Benchmark for GdScO3 (Pnma)

Highest zone-center phonon (calculated without LO-TO splitting): expt.: 669 cm⁻¹ (single crystal, polarized Raman scattering at room temperature) | calculated: rigid-ion Morse (force field) 732.3 cm⁻¹; MACE-MPA-0 (machine-learned potential) 628.6 cm⁻¹; PBEsol 654.3 cm⁻¹; r2SCAN 663 cm⁻¹; HSE06 669.4 cm⁻¹; SevenNet-l3i5 (machine-learned potential) 633.8 cm⁻¹; HISS 688.6 cm⁻¹
Transverse speed of sound: expt.: 3.554 km/s; 3.55 km/s (averaged as for a polycrystal, from the elastic constants) | calculated: SevenNet-l3i5+D3(BJ) (machine-learned potential) 3.369 km/s; PBEsol 3.545 km/s; r2SCAN 3.65 km/s
Longitudinal speed of sound: expt.: 6.57 km/s (averaged as for a polycrystal, from the elastic constants); 6.567 km/s | calculated: r2SCAN 6.669 km/s; SevenNet-l3i5+D3(BJ) (machine-learned potential) 6.314 km/s; PBEsol 6.531 km/s